DFT results

[HSE06+D3] Cu₂SnS₃ [Cc]: energy of formation = -0.43 eV/atom; vs expt.: formation enthalpy = -264 kJ/mol, or -0.456 eV per atom (from its formation enthalpy from sulphides)
[r2SCAN+rVV10] rock-salt LaS [Fm-3m] (remark: the same as its TO mode, since it is a metal in this method): LO phonon at Γ = 264 cm⁻¹
[G0W0 from PBE] rock-salt CsF [Fm3̄m], r2SCAN-optimized structure: calculated least direct gap = 9.22 eV
[r2SCAN+D3] rock-salt RbBr: highest phonon at Γ with LO-TO splitting = 129 cm⁻¹, LO phonon at Γ = 129 cm⁻¹; vs expt.: zone-centre LO phonon = 126 cm⁻¹ (rock salt)